r2SCAN+rVV10 gives Eu2Y (space group P63/mmc) a V/N of 37.2 A^3/atom.
r2SCANh predicts that Cd2 Mg1 S3 (space group Cmc2$_{1}$, orthorhombic) has a V/N of 24.3 A^3/atom.
r²SCAN gives Ge4 Y2 Zr3 (space group P2$_{1}$/c, monoclinic) a V/N of 20.9 A^3/atom.
r²SCAN predicts that Mg1 Mo1 Sc1 (space group P4/nmm, tetragonal) has a V/N of 20.3 A^3/atom.
r2SCAN+rVV10 gives AgZnInSe3 (space group I-42d) a V/N of 25.7 A^3/atom.
GGA-PBEsol gives La3 O1 Zr1 (space group Pm$\bar{3}$m, cubic) a V/N of 25.0 A^3/atom.
HSE predicts that La5 Pt1 Se4 (space group I4/mmm, tetragonal) has a V/N of 28.1 A^3/atom.
GGA-PBEsol predicts that Ca1 Ge6 Rh4 (space group I$\bar{4}$2m, tetragonal) has a V/N of 17.3 A^3/atom.
r²SCAN predicts that N2 Ti3 (space group R$\bar{3}$c, rhombohedral) has a V/N of 11.1 A^3/atom.
r²SCAN gives Ga3 Ni7 Zn2 (space group Fmmm, orthorhombic) a V/N of 11.5 A^3/atom.
r²SCAN gives Ag2 F7 Ga1 Zn1 (space group Imma, orthorhombic) a V/N of 13.2 A^3/atom.
r2SCAN+rVV10 predicts that Rb3Br2Cl (space group P-3m1) has a V/N of 32.4 A^3/atom.
r²SCAN gives C1 Si1 Ti3 (space group Cmcm, orthorhombic) a V/N of 13.5 A^3/atom.
GGA-PBEsol predicts that Ge1 Ru3 (space group P4/mmm, tetragonal) has a V/N of 13.4 A^3/atom.
r²SCAN predicts that SrBi2Ta2O9 (space group I4/mmm) has a V/N of 13.4 A^3/atom. Experiment gives it a volume of 13.85 Å³/atom (diffraction).
r²SCAN gives Ru (space group Fm-3m) a V/N of 13.6 A^3/atom. Measurements on Ru (P63/mmc) find a volume of 13.55 Å³/atom (diffraction).
r2SCAN+rVV10 gives YRhO3 (space group Pnma) a V/N of 11.3 A^3/atom.
r2SCAN+D4 gives S3 Sb1 Sc1 (space group P2$_{1}$/m, monoclinic) a V/N of 23.4 A^3/atom.
r²SCAN predicts that O1 V54 (space group P4/mmm, tetragonal) (spin-restricted) has a V/N of 13.1 A^3/atom.
r2SCAN+rVV10 predicts that In2 Mg1 Se4 (space group R$\bar{3}$m, rhombohedral) has a V/N of 27.1 A^3/atom.
HSE gives Cu1 In1 Mg1 Te3 (space group Cm, monoclinic) a V/N of 31.6 A^3/atom.
r²SCAN predicts that CuHf6N4 (space group P-3m1) has a V/N of 13.7 A^3/atom.
r²SCAN predicts that Ca1 Ge2 Ir2 (space group I4/mmm, tetragonal) has a V/N of 17.9 A^3/atom.
r2SCANh predicts that Ag8 Al1 Rh7 S16 (space group C2/m, monoclinic) has a V/N of 19.2 A^3/atom.